DFT results

Crystal, Space group, Case, lab value, Functional, Remark, Result
Sc3Cu2Ga, P-3m1, -, -, DFT-r2SCAN, -, formation energy per atom -0.41 eV atom⁻¹
AgHg2AlTe4, I-42m, -, -, r2SCAN's bands fitted to HSE06's (with spin-orbit coupling), -, HSE06+SOC band gap of the bands used 0.74 eV
AgCu2SbTe4, I-42m, -, -, r2SCANh, -, V/N 29.4 Å3/atom
Ti3GeO, Cmcm, -, -, DFT-PBEsol, -, electrical resistivity at 300 K 52.4 μΩ·cm
Ca3Ga2Hf2SiO12, I41/acd, -, -, DFT-r2SCAN, -, "Λ50 at 300 K (phonon BTE, r2SCAN) 52.3 nm; 4-phonon to total scattering rate ratio for heat-carrying modes (phonon BTE, r2SCAN, 300 K) 5.0 %"
Al2(CN2)3, R-3c, -, -, DD-RSH-CAM, -, computed VBM–CBM gap 5.55 eV
zavaritskite (BiOF), P4/nmm, "gap: HSE06, wavelength: 589, thickness: 500", -, "r2SCAN with spin-orbit coupling, by independent particles and with the shift to HSE06's gap, at long wavelengths", -, "n(0) (IPA, with SOC) 2.18; Δn(ω→0) (IPA+SOC) 0.119"
Rb2Nb3Cl9, C2/m, -, -, AMSET (on r2SCAN's bands), -, electron drift mobility in the photodiode 0.1 cm2/V·s; μh (photodiode) 0.2 cm2/V·s
chalcopyrite AgGaS2, I-42d, -, "thermal conductivity = 1.5 W/(m K) (in the basal plane, 300 K), thermal conductivity = 1.4 W/(m K) (along c, 300 K)", DFT-r2SCAN, -, "κL along a at 300 K (BTE, r2SCAN) 1.09 W/m-K; lattice contribution to the thermal conductivity along b at 300 K (Boltzmann transport, r2SCAN meta-GGA) 1.09 W/m-K; κL along c at 300 K (r2SCAN-BTE) 0.94 W/m-K; Λ50 at 300 K (phonon BTE, r2SCAN) 12.8 nm; isotopically pure average lattice thermal conductivity at 300 K (r2SCAN, BTE) 1.04 W/m-K; 4-phonon to total scattering rate ratio for heat-carrying modes (phonon BTE, r2SCAN, 300 K) 32.1 %"
Mn2Ni, I4/mmm, -, -, DFT-r2SCAN, -, V/N 13.1 Å3/atom
CdSc2O4, Fd-3m, -, -, "an optimally tuned hybrid (PBE-based, with a spin-orbit correction)", -, "offset of the lowest direct gap above the band gap, calculated with the optimally tuned hybrid 0.00 eV"
LaGaBiSb, C2221, -, -, DFT-r2SCAN, -, second-highest principal plasma energy divided by the highest 1; flat-surface absorptance averaged over the solar spectrum 46 %; visible light transmittance of a film 10 nm thick 24 %; −ε′/ε″ (633 nm) 0.00; reflectance (633 nm) 48 %; difference in reflectivity between polarization directions at a wavelength of 633 nm 1 points
Si(SO4)2, C2/c, -, -, a fit to the RPA's screening (on r2SCAN's bands), -, inverse screening radius 1.43 Å⁻¹
Ca2VO3, Immm, -, -, DFT-HSE06, -, computed VBM–CBM gap 0.41 eV
Y7Ga2Te2, Imm2, -, -, r2SCAN+rVV10, the magnetic order is undecided, total magnetic moment per atom 0.00 μB per atom
rucklidgeite (PbBi2Te4), -, -, formation enthalpy = -168.5 kJ/mol (298 K), rev-vdW-DF2, -, formation energy per atom -0.27 eV atom⁻¹
Cu4HfSe4, P-43m, -, -, DFT-r2SCAN, -, total magnetic moment per atom 0.00 μB per atom
Nb3Ni, Pm-3n, -, -, DFT-r2SCAN, -, "transport spin polarisation Pt (negative for minority spin) 0.00 %; ωp,min over all directions 3.19 eV; plasma frequency maximized over polarization directions 3.19 eV; ρλ 14.6 10⁻¹⁶ Ω m²; best-axis ρλ product 14.6 10⁻¹⁶ Ω m²; ρλ figure of merit along the least favorable axis 14.6 10⁻¹⁶ Ω m²"
NbW5, Cmmm, -, -, rev-vdW-DF2, -, ρ_calc 17.32 g/cm3; decomposition energy ΔEd (compound minus competing phases) -1 meV/atom; total DOS at the Fermi energy 0.40 per eV per atom
Th(TeO3)2, P21/c, -, -, Slack's formula on r2SCAN's elastic constants, -, lattice thermal conductivity at 300 K from the Slack model 1.14 W/m-K
gamma-Li2BeSiO4, -, -, -, DFT-HSE06, -, computed VBM–CBM gap 7.69 eV
Ni2MnTi3(AsO4)6, R3, -, -, r2SCAN+U, the magnetic order is undecided, max. atomic moment 4.10 Bohr magnetons; saturation magnetisation μ_0M_s 0.02 T; magnetic energy difference ΔE = E_other − EFM (lowest-energy other order) -5 meV per magnetic atom
KCuSe2, P-421m, no spin, -, rev-vdW-DF2, -, formation energy per atom -0.45 eV atom⁻¹
GdZnSi3, I4mm, -, -, r2SCAN+rVV10, the magnetic order is undecided, max. atomic moment 7.05 Bohr magnetons; saturation magnetisation μ_0M_s 0.00 T; absolute DOS spin polarization at EF 0.00 %; magnetic energy difference ΔE = E_other − EFM (lowest-energy other order) -1 meV per magnetic atom